Task: estimate the PBEsol result for L12 LaPd3 (remark: without LO-TO splitting).
Answer: highest optical phonon frequency at Γ 160 cm⁻¹

Q: What does PET-MAD-S 1.6 (machine-learned potential) give for 6H-BaTiO3 (+2% uniaxial strain along [1-100], other dimensions held) (remark: without LO-TO splitting)?
A: The highest optical phonon frequency at Γ is 759 cm⁻¹.
Measurements on unstrained BaTiO3 (P4mm) find a highest zone-centre phonon of 515 cm⁻¹ (single crystal, Raman).

Q: What does PET-OMAD-S+D3(BJ) (machine-learned potential) give for Li2NbBiO6 (R3, #146) (remark: without LO-TO splitting)?
A: The highest optical phonon frequency at Γ is 714 cm⁻¹.

Task: estimate the BLYP result for δ-HfN (remark: without LO-TO splitting).
Answer: highest optical phonon frequency at Γ 450 cm⁻¹

Q: What does MACE-MPA-0 (machine-learned potential) give for In3P2Sb (P3m1, #156) (remark: without LO-TO splitting)?
A: The highest optical phonon frequency at Γ is 312 cm⁻¹.
Experiment gives In3P2Sb (alloy, F-43m) a highest zone-centre phonon of 295 cm⁻¹ (film, room-temperature Raman scattering).

Q: What does PET-OMat-S (machine-learned potential) give for AgMn4O8 (R-3m) (remark: without LO-TO splitting)?
A: The highest optical phonon frequency at Γ is 566 cm⁻¹.

Task: estimate the r2SCAN result for NiAl2 (Immm, #71) (-2.4% biaxial strain in the (001) plane) (remark: without LO-TO splitting).
Answer: highest optical phonon frequency at Γ 440 cm⁻¹

Q: What does PBE+D3(BJ) give for PbSnO3 (Cmcm, #63) (on the lattice of PbGeO3) (remark: without LO-TO splitting)?
A: The highest optical phonon frequency at Γ is 742 cm⁻¹.

Q: What does PET-OMat-S+D3(BJ) (machine-learned potential) give for AgAlSeS (I212121, #24) (remark: without LO-TO splitting)?
A: The highest optical phonon frequency at Γ is 433 cm⁻¹.

Q: What does PBE+D3(BJ) give for CsKO (F-43m, #216) (remark: without LO-TO splitting)?
A: The highest optical phonon frequency at Γ is 184 cm⁻¹.

Task: estimate the r2SCAN result for ordered Ge0.375Si0.625 (Amm2, #38) (+4.5% biaxial strain in the (001) plane) (remark: without LO-TO splitting).
Answer: highest optical phonon frequency at Γ 450 cm⁻¹

Task: estimate the SevenNet-0 (machine-learned potential) result for YScAl2N4 (P2/m, #10) (-1% biaxial strain in the (001) plane) (remark: without LO-TO splitting).
Answer: highest optical phonon frequency at Γ 735 cm⁻¹

Task: estimate the SevenNet-l3i5 (machine-learned potential) result for AgTa3O8 (Pmmn) (remark: without LO-TO splitting).
Answer: highest optical phonon frequency at Γ 962 cm⁻¹

Q: What does rev-vdW-DF2 give for CdHg4S5 (I-4m2) (remark: without LO-TO splitting)?
A: The highest optical phonon frequency at Γ is 264 cm⁻¹.

Task: estimate the PET-MAD-S 1.6 (machine-learned potential) result for B12PbSi (P4/mmm, #123) (remark: without LO-TO splitting).
Answer: highest optical phonon frequency at Γ 1312 cm⁻¹

Task: estimate the MACE-MPA-0 (machine-learned potential) result for PtNi3GeSi3 (Pm, #6) (remark: without LO-TO splitting).
Answer: highest optical phonon frequency at Γ 362 cm⁻¹